DFT results

InN2Sc (space group P3m1); LDA (VWN); m_e* 0.21 m_0
InN6Sc5 (space group C2/m), +1% biaxial strain parallel to (001); SevenNet-l3i5 (machine-learned potential); cell volume per atom 12 Å³/atom
K2La2O10Sn3 (space group I4/mmm); PBE; formation energy from the elements -2.1 eV atom⁻¹
PbBi2TiO6 (space group R3); MACE-MPA-0+D3(BJ) (machine-learned potential); polycrystalline shear modulus in the Voigt-Reuss-Hill approximation 14.56 GPa; aggregate Young's modulus Y (VRH) 41.14 GPa; C11 147.4 GPa; C12 129.8 GPa; C13 55.04 GPa; C33 64.65 GPa
CSi (space group P6_3/mmc), pressurized to 2 GPa; rev-vdW-DF2; lowest optical-branch frequency at the BZ center (negative for an imaginary mode) 37.09 cm⁻¹
La4InSnSi4 (space group P4/m), at 3 GPa; r2SCAN; computed band gap 0.0 eV
hcp Mg, pressurized to 4 GPa; PBE; lowest optical-branch frequency at the BZ center (negative for an imaginary mode) 163.4 cm⁻¹
Ge4N4OS (space group Cm), -1% biaxial strain in the (001) plane; LDA; length of lattice vector a 5.648 Å; lattice constant b 9.747 Å; c 5.085 Å; mass per unit volume 4.682 g cm⁻³; mean distance to the closest neighbouring atom 1.834 Å; d_min(N–first shell) 1.816 Å
ClPbSbSn (space group Amm2); LDA (remark: without LO-TO splitting); highest optical phonon frequency at Γ 145 cm⁻¹
AlGa2InO6 (space group R3), under uniaxial strain of -3% in the [0001] direction; LDA; computed smallest direct gap 2.791 eV
AlGa2N3 (space group Cm); PBEsol; computed band gap 2.4 eV; vs observed: AlGa2N3 (alloy, P63mc): band gap 4.09 eV (film, photoluminescence peak)
Ag12SbSn3 (space group Pmm2); PET-OMat-S (machine-learned potential); polycrystalline shear modulus in the Voigt-Reuss-Hill approximation 16.69 GPa; aggregate Young's modulus Y (VRH) 46.57 GPa; ν_H 0.395; longitudinal wave speed c_L in a polycrystal 3.196 km s⁻¹; v_t (polycrystal) 1.332 km s⁻¹; Debye temperature from elastic constants 166.5 K
Si3Sn (space group P3m1); GFN1-xTB (tight binding); polycrystalline shear modulus in the Voigt-Reuss-Hill approximation 30.97 GPa; aggregate Young's modulus Y (VRH) 81.52 GPa; C11 116.4 GPa; C12 51.39 GPa; C13 45.33 GPa; C33 151.4 GPa
AsBiGaIn (space group P3m1); PBE+D3; cell volume per atom 31 Å³/atom
Al12CrMoTi2 (space group P4/mmm), under uniaxial strain of +1.5% in the [100] direction; r2SCAN; N(E) within ~0.4 eV of E_F 0.318 states/eV per atom; spin polarization near E_F -12.94 %; largest atomic spin magnetic moment 2.710 μB
Fe2Mo2NbSc (space group Imm2); TPSS (remark: doubtful: it includes the strain energy of another functional's geometry); formation energy from the elements 0.0 eV atom⁻¹
Mn2O6SnTi (space group R3); PBE; total magnetic moment per atom 0.0 μB/atom
cubic perovskite O3PbSn, under uniaxial strain of -1% in the [001] direction; rSCAN; computed band gap 2.3 eV; vs observed: unstrained O3PbSn (Fd-3m): band gap 2.8 eV (powder, UV-vis diffuse reflectance)
AgCu2Sb (space group P3m1), under uniaxial strain of -0.75% in the [11-20] direction; LDA; computed band gap 0.0 eV
BeLiP (space group P4/nmm); r2SCAN (remark: doubtful: it includes the strain energy of another functional's geometry); formation energy from the elements -0.7 eV atom⁻¹
WCr2Si6 (space group C222), +2% biaxial strain in the (001) plane, other dimensions held; MACE-MPA-0+D3(BJ) (machine-learned potential); elastic strain energy 16.70 meV per atom; direction-averaged in-plane stress σ_ip (positive for tension) 10.38 GPa
Sc2ZnSnO6 (space group P-6m2); MACE-MPA-0 (machine-learned potential); polycrystalline shear modulus in the Voigt-Reuss-Hill approximation 23.46 GPa; aggregate Young's modulus Y (VRH) 66.79 GPa; C11 186.6 GPa; C12 173.4 GPa; C13 113.8 GPa; C33 164.7 GPa
In5PSb4 (space group R3m); PBE; length of lattice vector a 4.600 Å; c 56.36 Å; mass per unit volume 5.269 g cm⁻³; mean distance to the closest neighbouring atom 2.781 Å
LaPd3Se4 (space group Pm-3n), -0.75% biaxial strain parallel to (110); PET-MAD-S 1.6 (machine-learned potential); elastic strain energy 0.817 meV per atom; direction-averaged in-plane stress σ_ip (positive for tension) -0.797 GPa